DFT results

## Y2Cr3O12 in Fddd
r2SCAN results
average volume of yttrium atoms by Bader partitioning: 12.2 Å^3
average volume of chromium atoms by Bader partitioning: 7.0 Å^3
average volume of oxygen atoms by Bader partitioning: 15.8 Å^3

## V4GaAlN2 in P-6m2
r2SCAN results
ΔEf: -0.88 eV per atom

## La2CuZnAs2O2 in P-4m2
r2SCAN results
σ_abs/V for a small spherical nanoparticle in water at λ = 400–700 nm: 2.4 μm²/μm³
σ_abs/V for a small spherical nanoparticle in water at λ = 700–1350 nm: 12 μm²/μm³

## MgPd6Au2 in C2/m
r2SCAN results
real relative permittivity (n² − k²) at 633 nm: -10
imaginary permittivity ε″ at 633 nm: 18

## HfZn2Ge2 in Cmcm
r2SCAN results
σ_abs/V for a small spherical nanoparticle in water at λ = 400–700 nm: 9.6 μm²/μm³
σ_abs/V for a small spherical nanoparticle in water at λ = 700–1350 nm: 3.4 μm²/μm³

## Cs2Rb3SrBr6 in C2/m
r2SCAN+rVV10 results
average volume of cesium atoms by Bader partitioning: 43.3 Å^3
average volume of rubidium atoms by Bader partitioning: 34.5 Å^3
average volume of strontium atoms by Bader partitioning: 20.6 Å^3
average volume of bromine atoms by Bader partitioning: 50.9 Å^3

## ordered Ta2.5Nb0.5Ir in P-4m2
r2SCAN results
real relative permittivity (n² − k²) at 633 nm: 5.1
imaginary permittivity ε″ at 633 nm: 37

## Ta2VTe6 in C2/m
r2SCAN+rVV10 results
stiffness matrix element C44: 30.4 GPa
stiffness matrix element C55: 14.1 GPa
stiffness matrix element C66: 25.4 GPa
stiffness matrix element C15: 6.1 GPa
stiffness matrix element C25: 5.8 GPa
stiffness matrix element C35: 10.1 GPa

## La3ScAu2 in Ibam
r2SCAN results
unscreened Drude plasma frequency ħω_p: 2.73 eV
smallest eigenvalue of the unscreened plasma frequency tensor: 2.28 eV
position of the lowest plasmon resonance: 10.99 eV
Q_LSP (−ε′/ε″) at 633 nm: 0.26
solar energy absorption of an opaque layer: 41 %
visible light transmission (VLT) through a 10 nm film: 26 %

## GaAlSe3 in Cmc2_1
r2SCAN results
bandgap (r2SCAN, SOC not included): 2.19 eV

## Rh6Sn5B2 in P-62m
r2SCAN results
orbital-resolved DOS at EF for Rh 4d (eV⁻¹ per Rh atom): 0.29
orbital-resolved DOS at EF for Sn 5s (eV⁻¹ per Sn atom): 0.059
orbital-resolved DOS at EF for Sn 5p (eV⁻¹ per Sn atom): 0.16
orbital-resolved DOS at EF for B 2p (eV⁻¹ per B atom): 0.096

## BaLa2Te4 in Pnma
r2SCAN+rVV10 results
CBM effective mass: 0.57 mₑ

## KNaCoO3 in C2/c
HSE06 results
largest magnitude of the magnetisation integrated over one Co-centred atomic sphere: 2.17 Bohr magnetons
largest magnitude of the magnetisation integrated over one O-centred atomic sphere: 0.36 Bohr magnetons

## K2Cu3MgF12 in R-3m
r2SCAN results
ħω_p: 1.19 eV
RMS Fermi velocity: 1.66 ×10⁵ m/s
λ × ρ0: 74.2 ×10⁻¹⁶ Ω m²
lowest Drude plasma frequency: 0.09 eV
ωp,max: 1.46 eV
ρλ along the most favorable axis: 49.7 ×10⁻¹⁶ Ω m²

## In2GaAlS4 in I-4
r2SCAN+rVV10 results
conduction-band density-of-states effective mass: 1.0 mₑ
NC (300 K): 2.5e+19 cm⁻³
energy difference between the first and second conduction bands: 0.53 eV
hole effective mass: 0.55 mₑ
valence-band density-of-states effective mass: 0.86 mₑ
Nv at 300 K: 2e+19 cm⁻³

## La2ZnTe in Cmcm
r2SCAN+rVV10 results
ΔEf: -1.01 eV per atom

## LiBaSbS3 in Pbam
r2SCAN+rVV10 results
V/N: 26.0 Å³ per atom
experiment: volume 25.98 Å³/atom (293 K, diffraction)

## rubidium iodate (RbIO3) in R3m
r2SCAN results
convex hull distance ΔE_hull: 0.0 meV atom⁻¹
cohesive energy (E_coh): 3.11 eV per atom
crystal density: 4.61 g/cm^3
E_form (SOC): -0.993 eV per atom
experiment: density 4.56 g/cm³

## Sr2CuIn7 in P-4m2
r2SCAN results
σ_abs/V for a small spherical nanoparticle in water at λ = 400–700 nm: 12 μm²/μm³
σ_abs/V for a small spherical nanoparticle in water at λ = 700–1350 nm: 5.0 μm²/μm³

## ZnSn(SO4)3 in R3c
r2SCAN results
in-plane (ab) electron effective mass: 0.53 mₑ
electron m* (∥ c): 0.57 mₑ

## Sr2ZnNpO6 in C2/m
r2SCAN results
conduction-band density-of-states effective mass: 14 mₑ
NC (300 K): 1.4e+21 cm⁻³
energy offset of the next same-spin conduction band: 0.00 eV
valence-band density-of-states effective mass: 38 mₑ
Nv at 300 K: 5.9e+21 cm⁻³
energy offset ΔE to the next same-spin valence band: 0.18 eV

## AgOsCl6 in P4_2/m
r2SCAN results
Néel temperature: 36 K
T_ord (mean field): 97 K
Curie–Weiss θ: -129 K
magnon bandwidth: 19 meV
maximum magnon velocity: 13 km/s

## C12H12Br2N4O3 in P21
r2SCAN+rVV10 results
ΔEf: -0.23 eV per atom

## NbPt6In in P4/mmm
r2SCAN results
imaginary part of the interband dielectric function at 0.5 eV: 17
imaginary part of the interband dielectric function at 0.75 eV: 34
imaginary part of the interband dielectric function at 1 eV: 38
imaginary part of the interband dielectric function at 1.25 eV: 45
imaginary part of the interband dielectric function at 1.5 eV: 42
imaginary part of the interband dielectric function at 2 eV: 38